## BeB6C (C2/m)
DFT-r2SCAN results
bulk modulus B: 239 GPa

## K2PdAs2 (Cmcm, #63)
r²SCAN+rVV10 results
bulk modulus B: 25 GPa

## ZnB2O4 (R-3, #148)
r²SCAN+rVV10 results
bulk modulus B: 240 GPa

## LiAlO2 (I-42d)
DFT-r2SCAN results
bulk modulus B: 103 GPa

## Nb5Si2S4 (I4/mcm, #140)
DFT-r2SCAN results
bulk modulus B: 48 GPa

## PtInTe (R-3m)
r²SCAN+rVV10 results
bulk modulus B: 58 GPa

## YPt3Be2 (P6/mmm, #191)
DFT-r2SCAN results
bulk modulus B: 180 GPa

## SrGeN2 (I-42d, #122)
DFT-r2SCAN results
bulk modulus B: 121 GPa

## InAs3O9 (P-1, #2)
DFT-r2SCAN results
bulk modulus B: 18 GPa

## Na4CaPbIn2SeS7 (Pm)
DFT-r2SCAN results
bulk modulus B: 46 GPa

## RaCoAl4 (Pmma, #51)
DFT-r2SCAN results
bulk modulus B: 56 GPa

## Zr2VSi2 (P4/mbm)
DFT-r2SCAN results
bulk modulus B: 145 GPa

## RbB4CN3 (Cmcm, #63)
DFT-r2SCAN results
bulk modulus B: 91 GPa

## CuReO4 (I-4, #82)
DFT-r2SCAN results
bulk modulus B: 2 GPa
experimental value: CuReO4 (I41cd): bulk modulus 26 GPa (295 K, synchrotron X-ray diffraction in a diamond anvil cell with helium)

## Li2MgGeS4 (I-4, #82)
DFT-r2SCAN results
bulk modulus B: 42 GPa

## Na2ZnGeTe4 (I-4, #82)
DFT-r2SCAN results
bulk modulus B: 23 GPa